Calculated properties

| formula | space group | system | experiment | method | result |
|---|---|---|---|---|---|
| V3WC4 | Pm-3m | B substituting for C (next to 6 V), 6.25% B | - | DFT (PBEsol) | lattice parameter a 4.197 Å; average distance from the dopant site to its 6 nearest neighbors 2.165 Å; ΔV<sub>atom</sub>/V<sub>atom</sub> 0.495 % |
| tetragonal cuprous sulfide | - | P-on-S substitution, with 25% phosphorus | - | r2SCAN meta-GGA | lattice parameter a 3.986 Å; lattice constant c 11.01 Å; average distance from the dopant site to its 6 nearest neighbors 2.278 Å; ΔV<sub>atom</sub>/V<sub>atom</sub> 0.159 % |
| GeTiO<sub>3</sub> | - | 2D form | - | DFT (PBEsol) | lattice parameter a 4.982 Å; distance between the outermost atomic planes 4.062 Å |
| tetragonal lead diiodide (PbI<sub>2</sub>) | P4<sub>2</sub>/mnm | - | PbI2 (2H, P-3m1): density 6.16 g/cm³ | DFT (PBEsol) | lattice parameter a 7.545 Å; lattice constant c 4.730 Å; theoretical density 5.687 g/cm³; average nearest-neighbour interatomic distance 3.191 Å; separation of the closest pair of atoms 3.191 Å |
| W | Im-3m | - | a = 3.15 Å (bcc, 298 K), density 19.3 g/cm³ (bulk) | DFT (PBEsol) | lattice parameter a 3.157 Å; theoretical density 19.40 g/cm³; average nearest-neighbour interatomic distance 2.734 Å; separation of the closest pair of atoms 2.734 Å |
| niobium metal (Nb) | - | - | a = 3.3 Å (body-centred cubic, 300 K, X-ray diffraction), density 8.6 g/cm³ (wire) | DFT (PBE) | lattice parameter a 3.305 Å; theoretical density 8.550 g/cm³; average nearest-neighbour interatomic distance 2.862 Å; avg. distance from Nb to its 8 NNs 2.862 Å |
| AuAg3 | - | (0001) film, about 9 Å thick | - | DFT (PBEsol) | lattice parameter a 5.728 Å; average nearest-neighbour interatomic distance 2.857 Å; distance between the outermost atomic planes 7.021 Å |
| rhombohedral AlBSb<sub>2</sub> | R3m | Zn-on-B substitution, 1 out of 7 | - | r2SCAN meta-GGA | lattice parameter a 4.047 Å; lattice constant c 20.54 Å; average distance from the dopant site to its 4 nearest neighbors 2.633 Å; ΔV<sub>atom</sub>/V<sub>atom</sub> 1.888 % |
| Te4S5 | P1 | Sb substituting for Te (site 1 of 4), 25% Sb | - | DFT (PBEsol) | lattice parameter a 6.611 Å; b 6.657 Å; lattice constant c 6.533 Å; average distance from the dopant site to its 2 nearest neighbors 2.497 Å; ΔV<sub>atom</sub>/V<sub>atom</sub> -4.546 % |
| monoclinic Bi<sub>2</sub>InSbTe<sub>6</sub> | Pm | - | - | PBE+D3(BJ) | lattice parameter a 7.439 Å; b 4.338 Å; lattice constant c 10.25 Å; theoretical density 7.320 g/cm³; average nearest-neighbour interatomic distance 3.027 Å; conventional-cell β 103.1 degrees |
| rhombohedral Pb<sub>2</sub>TeS | R-3m | C-on-S substitution, -1.5% biaxial strain in the (0001) plane (cubic {111}), 1 in 7 substituted | - | DFT (PBE) | lattice parameter a 4.371 Å; lattice constant c 21.61 Å; average distance from the dopant site to its 6 nearest neighbors 2.691 Å; ΔV<sub>atom</sub>/V<sub>atom</sub> -2.476 % |
| PtNiSi2 | Pmn21 | - | - | DFT (PBEsol) | lattice parameter a 3.486 Å; b 5.345 Å; lattice constant c 5.773 Å; theoretical density 9.570 g/cm³; average nearest-neighbour interatomic distance 2.345 Å; separation of the closest pair of atoms 2.342 Å |
| perovskite CaNiH<sub>3</sub> | - | Sr-on-Ca substitution, 1 out of 8 | - | DFT (PBEsol) | lattice parameter a 3.501 Å; average distance from the dopant site to its 12 nearest neighbors 2.518 Å; ΔV<sub>atom</sub>/V<sub>atom</sub> 1.697 % |
| rhombohedral Cd<sub>2</sub>TiSnO<sub>6</sub> | R3 | Al-on-Sn substitution, 1 out of 4 | - | DFT (PBEsol) | lattice parameter a 5.332 Å; lattice constant c 14.86 Å; average distance from the dopant site to its 6 nearest neighbors 1.942 Å; ΔV<sub>atom</sub>/V<sub>atom</sub> -1.957 % |
| trigonal W<sub>3</sub>MoS<sub>5</sub>Se<sub>3</sub> | P3m1 | Sb-on-Se substitution (site 1 of 3), 1 out of 9 | - | PBE+D3(BJ) | lattice parameter a 3.200 Å; lattice constant c 24.81 Å; average distance from the dopant site to its 3 nearest neighbors 2.773 Å; ΔV<sub>atom</sub>/V<sub>atom</sub> 0.456 % |
| trigonal Ba<sub>2</sub>SbI | P3m1 | - | - | DFT (PBEsol) | lattice parameter a 5.083 Å; lattice constant c 9.055 Å |
| tetragonal BaIn<sub>4</sub>Si<sub>3</sub> | P4/mmm | As-on-Si substitution (8-fold site), with 8.33% arsenic | - | DFT (PBE) | lattice parameter a 4.788 Å; lattice constant c 9.286 Å; average distance from the dopant site to its 8 nearest neighbors 2.998 Å; ΔV<sub>atom</sub>/V<sub>atom</sub> 1.007 % |
| rhombohedral CsKPtCl<sub>3</sub>Br<sub>3</sub> | R3m | - | - | DFT (PBE) | lattice parameter a 7.484 Å; lattice constant c 18.52 Å; theoretical density 3.954 g/cm³; average nearest-neighbour interatomic distance 2.684 Å; separation of the closest pair of atoms 2.367 Å |
| CuPt-type Ga<sub>2</sub>AsSb | - | P-on-As substitution, 1 out of 7 | - | r2SCAN meta-GGA | lattice parameter a 4.166 Å; lattice constant c 20.43 Å; average distance from the dopant site to its 4 nearest neighbors 2.434 Å; ΔV<sub>atom</sub>/V<sub>atom</sub> -0.794 % |
| orthorhombic CuAl<sub>7</sub> | Cmmm | - | - | DFT (PBE) | lattice parameter a 7.862 Å; b 11.51 Å; lattice constant c 2.799 Å |
| rhombohedral TiTaC<sub>2</sub> | R-3m | vanadium-on-Ta substitution, 1 out of 8 | - | DFT (PBEsol) | lattice parameter a 3.083 Å; lattice constant c 30.10 Å; average distance from the dopant site to its 6 nearest neighbors 2.152 Å; ΔV<sub>atom</sub>/V<sub>atom</sub> -1.225 % |
| wurtzite SiGe | - | - | - | DFT (PBE) | lattice parameter a 3.943 Å; lattice constant c 6.510 Å; theoretical density 3.816 g/cm³; average nearest-neighbour interatomic distance 2.419 Å; avg. distance from Si to its 4 NNs 2.424 Å |
| L12 Cu<sub>3</sub>Ag | - | - | - | r2SCAN meta-GGA | lattice parameter a 3.730 Å |
| rosiaite-type calcium metaantimonate | - | - | a = 5.23, c = 5.02 Å (PbSb2O6 type) | DFT (PBEsol) | lattice parameter a 5.277 Å; lattice constant c 5.020 Å; theoretical density 5.206 g/cm³; average nearest-neighbour interatomic distance 2.051 Å; separation of the closest pair of atoms 2.008 Å |
| monoclinic Pd<sub>2</sub>SiGe | P2<sub>1</sub> | - | - | DFT (PBE) | lattice parameter a 4.964 Å; b 4.722 Å; lattice constant c 5.419 Å; theoretical density 8.249 g/cm³; average nearest-neighbour interatomic distance 2.501 Å; conventional-cell β 96.36 degrees |
| monoclinic In<sub>2</sub>GaN<sub>2</sub>As | C2 | Se-on-N substitution (next to 2 Ga and 2 In), 1 out of 10 | - | DFT (PBEsol) | lattice parameter a 5.285 Å; b 15.75 Å; lattice constant c 3.717 Å; average distance from the dopant site to its 4 nearest neighbors 2.664 Å; ΔV<sub>atom</sub>/V<sub>atom</sub> 4.559 % |
| monoclinic bismuth antimonide (BiSb) | P2<sub>1</sub>/m | Pb-on-Bi substitution, with 12.5% lead | - | DFT (PBE) | lattice parameter a 4.885 Å; b 4.448 Å; lattice constant c 6.355 Å; average distance from the dopant site to its 6 nearest neighbors 3.268 Å; ΔV<sub>atom</sub>/V<sub>atom</sub> -0.916 % |
| HfTiO4 | Pmmm | - | HfTiO4 (Pbcn): density 7.21 g/cm³ | DFT (PBE) | lattice parameter a 3.113 Å; b 6.709 Å; lattice constant c 6.747 Å; theoretical density 6.843 g/cm³; average nearest-neighbour interatomic distance 2.015 Å; avg. distance from Hf to its 6 NNs 2.065 Å |
| monoclinic Fe<sub>2</sub>CoNiB<sub>4</sub> | Pm | Ga-on-Fe substitution (site 2 of 2), with 25% gallium | - | DFT (PBEsol) | lattice parameter a 3.937 Å; b 2.972 Å; lattice constant c 5.424 Å; average distance from the dopant site to its 7 nearest neighbors 2.241 Å; ΔV<sub>atom</sub>/V<sub>atom</sub> 3.531 % |
| tetragonal HZO (HfZrO<sub>4</sub>) | I4<sub>1</sub>/a | - | - | DFT (PBEsol) | lattice parameter a 5.048 Å; lattice constant c 10.31 Å; theoretical density 8.438 g/cm³; average nearest-neighbour interatomic distance 2.060 Å; separation of the closest pair of atoms 2.056 Å |
| monoclinic Si<sub>5</sub>GeN<sub>8</sub> | Pm | S-on-N substitution (site 1 of 8), 1 out of 16 | - | DFT (PBE) | lattice parameter a 7.772 Å; b 2.950 Å; lattice constant c 7.851 Å; average distance from the dopant site to its 3 nearest neighbors 2.321 Å; ΔV<sub>atom</sub>/V<sub>atom</sub> 2.879 % |
| B2 IrAl | - | - | a = 2.983 Å (powder), density 13.709 g/cm³ (X-ray) | DFT-LDA | lattice parameter a 2.978 Å; theoretical density 13.78 g/cm³; average nearest-neighbour interatomic distance 2.579 Å; separation of the closest pair of atoms 2.579 Å |